Calculated properties

Compound	Space group	System	Method	Volume per atom [Å³/atom]	expt.
Al2InB2As5	Cm	-	r2SCAN	19.8	-
Ga<sub>3</sub>P<sub>3</sub>Te<sub>4</sub>Se<sub>2</sub>	#2	-	PBEsol	22.5	-
MgCd3Zr4Zn4	I4mm	-	HSE06	19.7	-
PtMo<sub>3</sub>Nb<sub>4</sub>	#47	+4.5% equibiaxial strain in (001)	r²SCAN+SOC	17.4	-
Cl (chlorine)	#64	at 8 GPa	BLYP+D3	21.1	Cl (Cmce) at ambient pressure: volume = 29.05 Å³/atom (diffraction)
Ag<sub>2</sub>CdSc	#99	-	LDA	18.1	-
La<sub>2</sub>O<sub>2</sub>ClI	#99	-	WC	22.1	-
Si<sub>2</sub>CGe	#115	at 7.5 GPa	PBEsol	14.1	-
B20 PtAl	P213	-	r²SCAN+SOC	14.5	-
LaPtGeN	P4/nmm	-	PET-OMat-S (machine-learned potential)	17.8	-
ordered MgS<sub>0.5</sub>Se<sub>0.5</sub>	#166	at 2.5 GPa	PBEsol	18.2	-
Mo<sub>2</sub>ZrTiSi<sub>2</sub>	#107	-	PBEsol	16.0	-
SnHfNb2S8	P2/m	-	HSE06+D3(BJ)	19.9	-
Zn<sub>2</sub>SiGeSe<sub>6</sub>	#146	-	r²SCAN+D3(BJ)	21.8	-
Ga<sub>2</sub>ZnSiAs<sub>2</sub>P<sub>2</sub>	#42	-	r2SCAN	20.8	-
SrPbSb2O4Cl2	Amm2	-	r2SCAN	19.0	-
InNi<sub>4</sub>La	#216	-	PBEsol	14.8	-
AgTi<sub>2</sub>	#139	-	OFR2	16.8	-
ordered Ge<sub>0.25</sub>Si<sub>0.75</sub>	#156	at 8 GPa	LDA	18.9	-
Ag2O3	Fdd2	-	PBEsol	12.4	volume = 12.36 Å³/atom (diffraction)
MoTa<sub>2</sub>N<sub>3</sub>	#155	-	HSE12s	10.3	-
Cd4SeTe3	Pm	-1.5% biaxial strain in the (001) plane	PET-OMAD-S (machine-learned potential)	32.2	-
Ga<sub>2</sub>Zn<sub>2</sub>TbSr	#164	-	PBEsol	21.6	-
Ce3P4	R-3m	-	PBEsol	22.6	-
GaY<sub>2</sub>Al<sub>3</sub>N<sub>6</sub>	#187	-	MACE-MPA-0 (machine-learned potential)	13.0	-
Al<sub>3</sub>InN<sub>2</sub>As<sub>2</sub>	#156	at 20 GPa	rev-vdW-DF2	15.2	-
La2TiNbGe2	P-4m2	+2% biaxial strain in the (001) plane	PBEsol	22.7	-
AlIrTa	#189	-	PBEsol	15.4	-
MoV<sub>5</sub>	#164	+2.4% equibiaxial strain in (0001)	PBEsol	13.5	-
LiAuCa	#44	-	PBEsol	21.3	-
BiAgCd	#186	-	PET-OMAD-S (machine-learned potential)	24.7	-
Ga3B2As4Sb	R3m	-	r²SCAN+D3(BJ)	19.7	-